HfGeO$_{4}$ (hafnium germanate) in I4$_{1}$/a
functional: HSE06 hybrid DFT
theoretical minimum direct energy gap: 6.40 eV
theoretical E$_{g}$^SOC: 6.24 eV

BaPbO3 in Imma
functional: HSE06 hybrid DFT
theoretical minimum direct energy gap: 0.53 eV

spinel cadmium gallate
functional: HSE06 hybrid DFT
theoretical minimum direct energy gap: 3.50 eV
theoretical E$_{g}$^SOC: 3.40 eV
measured: band gap = 3.5 eV (powder, diffuse reflectance)

Ca$_{12}$Bi$_{8}$Ge$_{11}$SiO$_{48}$ in I$\bar{4}$
functional: r2SCANh
theoretical minimum direct energy gap: 4.08 eV
theoretical E$_{g}$^SOC: 3.59 eV
ρ: 5.76 g/cm3
signed distance to the hull of all other phases (positive above): 44 meV per atom